Calculated properties

Mn₂MoTa (space group Fm3̄m), double counting: fixed, bands: pbesol, kelvin: 600 | PBEsol+DMFT at 600 K with a fixed double counting | relative DMFT spectral weight of the magnetic ions at the poorer gap edge (taken as 0 for no gap or a gap set by a wide band) 0.00 %
VSi₂ (space group I4/mmm) | r2SCAN | heat of formation -0.4 eV/atom; vs expt.: VSi2 (P6422): formation enthalpy = -112 kJ/mol (give or take 0.021, by high-temperature calorimetry)
Sc2VN3 (space group Immm) | r2SCAN | heat of formation -1.8 eV/atom
PbRb₈Ge₃S₁₂ (space group Cm) | HSE06 | theoretical bandgap 2.6 eV
Cu₃V₅Nb₂ (space group P2₁/m) | r2SCAN | ρ 7.59 g/cm^3 | formation energy with respect to competing phases 36 meV atom⁻¹ | cohesive energy (E_coh) 4.79 eV/atom | electronic DOS g(EF) 0.64 per eV per atom
(102)-oriented BiPbOF₃ surface (space group P4/nmm) | r2SCAN | E_vac − E_VBM 6.4 eV
Bi₃LaO₆ (space group P1) | r2SCAN+rVV10 | magnetization M 0.0 μ_B/atom
IrIn₂O₅ (space group R3̄m) | r2SCAN (remark: the magnetic order is undecided) | magnetization M 0.1 μ_B/atom
AuCuSe (space group Cmme) | r2SCAN+rVV10 | theoretical bandgap 0.0 eV
NiBi₆Sr₅O₁₂Br₆ (space group Amm2) | r2SCAN+rVV10 | average volume per atom 20 A^3/atom
CrAlO₂ (space group R3̄m) | r2SCAN | modulus of elasticity in shear 100 GPa | modulus of elasticity in tension 253 GPa
ordered Ga₀.₆₂₅Al₀.₃₇₅As (space group P4̄) | r2SCAN | heat of formation -0.5 eV/atom